First-principles data

We ran N12 on Cu5Ir (Cmmm) and found that its average volume per atom is 12.1 Å³ per atom.
When rhombohedral NbCrO3 (No. 148) is calculated with DFT-PBEsol, the average volume per atom is 10.4 Å³ per atom.
We ran HISS on tetragonal PbCu7 (No. 139) (remark: doubtful: it relaxed to a cell whose proportions differ from the given one's by over 8%) and found that its average volume per atom is 13.6 Å³ per atom.
When hexagonal Al3Ni2U (No. 191) is calculated with DFT-HSE06 (remark: not the ground state; doubtful), the average volume per atom is 15.8 Å³ per atom.
We ran SevenNet-l3i5 (machine-learned potential) on monoclinic Al16MgCa3 (No. 6) and found that its average volume per atom is 20.5 Å³ per atom.
We ran DFT-PBEsol on tetragonal Ga2S2Te (No. 109) ((110) biaxial strain, ε = -3%) and found that its average volume per atom is 24.1 Å³ per atom.
We ran DFT-HSE06 on monoclinic InFeY (No. 12) (pressurized to 2 GPa) (remark: doubtful: it relaxed to a cell whose proportions differ from the given one's by over 8%) and found that its average volume per atom is 22.2 Å³ per atom.
We ran HISS+SOC on tetragonal Al5PdY (No. 123) (+0.5% [100] uniaxial strain) and found that its average volume per atom is 18.2 Å³ per atom.
We ran DFT-PBEsol on rhombohedral cadmium germanium nitride (No. 166) and found that its average volume per atom is 16.0 Å³ per atom.
We ran rVV10 on CrIrTe (Cmcm) (at 6 GPa) and found that its average volume per atom is 19.2 Å³ per atom.
We ran MS-PBEl on tetragonal Al3Ni3PtCo (No. 99) and found that its average volume per atom is 11.9 Å³ per atom.
When cubic InCu4Mn (No. 216) (parallel spin alignment) is calculated with OFR2, the average volume per atom is 13.5 Å³ per atom.
We ran MACE-MPA-0 (machine-learned potential) on hexagonal SnAgSr (No. 187) and found that its average volume per atom is 27.9 Å³ per atom.
When monoclinic VTiCs4F10 (No. 12) is calculated with DFT-PBEsol, the average volume per atom is 20.3 Å³ per atom.
We ran SG4 on Sr3Sc2O6 (I4/mmm) and found that its average volume per atom is 14.9 Å³ per atom.
When rhombohedral Hg4Mg3Se2Te5 (No. 160) is calculated with DFT-PBEsol, the average volume per atom is 32.0 Å³ per atom.
When monoclinic Mo2Nb4Zr2Si3Ge (No. 5) is calculated with N12, the average volume per atom is 16.5 Å³ per atom.
When tetragonal PdNiBaP4 (No. 119) (-1.5% [100] uniaxial strain) is calculated with DFT-HSE06, the average volume per atom is 18.5 Å³ per atom.
We ran DFT (LDA) on orthorhombic Hg2PbSSe2 (No. 36) and found that its average volume per atom is 29.4 Å³ per atom.
When hexagonal PtRh5 (No. 189) is calculated with PET-OMat-S (machine-learned potential), the average volume per atom is 14.4 Å³ per atom.
When trigonal Cd6S2SeTe3 (No. 156) is calculated with DFT-PBEsol, the average volume per atom is 29.6 Å³ per atom.
We ran DFT (LDA) on Ba2YAgO4 (P4/mmm) (at 20 GPa) and found that its average volume per atom is 16.3 Å³ per atom.
When CuInSe2 (P-4m2) is calculated with DFT-r2SCAN, the average volume per atom is 24.6 Å³ per atom. Experimentally, CuInSe2 (I-42d) has a volume of 24.30 Å³/atom (293 K, diffraction).
We ran DFT-PBEsol on Ag5Au2 (I4/mmm) (+1% biaxial strain in the (100) plane) and found that its average volume per atom is 16.9 Å³ per atom.